First-principles data

1. Mg2ZrCu4Ge (P4/mmm, tetragonal): GGA-PBEsol volume 15.1 Å^3/atom
2. Mn4VPtC2 (Immm, orthorhombic): r²SCAN density of electronic states g(E) within roughly 0.2 eV on either side of the Fermi level 0.973 states/eV per atom
3. RhAgP2O8 (C2/m): MS-PBEl (remark: doubtful: it includes the strain energy of another functional's geometry) formation energy per atom -1.37 eV atom⁻¹
4. Ca2V3O8 (C2/m, monoclinic), ε_biax = -0.75% in the (001) plane: HSE largest on-site spin moment 0.851 μ_B, total energy per atom referenced to zero strain 0.790 meV atom⁻¹, average in-plane stress (tensile positive) -1.425 GPa
5. MnSn3O8 (R-3m, rhombohedral): HSE onset of the high-absorption region (α ≥ 10/μm) 3.847 eV, power reflection coefficient at 589 nm 14.67 %, refractive index at 589 nm 2.241, extinction coefficient at 589 nm 0.000, refractive index at 193 nm 2.284, extinction coefficient at 193 nm 0.999
6. Cu6SiGe (Pmm2), -3% uniaxial strain along [100]: optB88-vdW calculated VBM–CBM gap 0.00 eV
7. CsNa2As (R3m): HSE calculated density 2.833 g/cc, nearest-neighbor distance averaged over all atoms 3.110 Å, unit-cell edge length a 5.108 Å, c-axis length 19.75 Å, shortest Na nearest-neighbor distance 2.950 Å
8. SrCaIrPtSn4 (Amm2, orthorhombic), ε_biax = -1% in the (001) plane: r²SCAN unit-cell edge length a 7.569 Å, lattice parameter b 4.329 Å, c-axis length 11.42 Å, calculated density 8.783 g/cc, nearest-neighbor distance averaged over all atoms 2.836 Å, minimum distance from Sr to its nearest neighbors 3.144 Å
9. NaCl-type SnS: vdW-DF2 (remark: doubtful: the gap is so narrow that the bands may be crossed or inverted) calculated minimum direct energy gap 0.111 eV; vs lab value: SnS (alpha-SnS, orthorhombic Pnma): smallest direct gap = 1.39 eV (single crystal, 27 K, spectroscopic ellipsometry)
10. Ta3AgAu (Cm, monoclinic): vdW-DF-C09 (remark: doubtful: it includes the strain energy of another functional's geometry) relative energy E_rel (reference: I4mm ordering) 1.210 meV atom⁻¹
11. Zn4TeSSe2 (P1, triclinic): r²SCAN formation energy per atom -0.77 eV atom⁻¹
12. KTlInF7 (Immm), Imm2 order with 100% unlike pairs: SevenNet-l3i5 (machine-learned potential) volume 16.6 Å^3/atom
13. FeB-type TiB, ε_biax = +2.4% in the (010) plane: GGA-PBEsol density of electronic states g(E) within roughly 0.2 eV on either side of the Fermi level 0.527 states/eV per atom, total energy per atom referenced to zero strain 18.72 meV atom⁻¹, average in-plane stress (tensile positive) 11.54 GPa
14. Hf4Mo (C2/m, monoclinic): GGA-PBEsol volume 20.1 Å^3/atom
15. SrCu3O4 (P4/mmm, tetragonal): MACE-MPA-0 (machine-learned potential) lowest zone-center optical phonon frequency (negative if imaginary) 86.43 cm-1
16. orthorhombic MnAl6, under uniaxial strain of -2.25% in the [001] direction: HSE calculated VBM–CBM gap 0.00 eV; vs lab value: unstrained MnAl6 (Cmcm): band gap = 0 eV (metallic, no gap)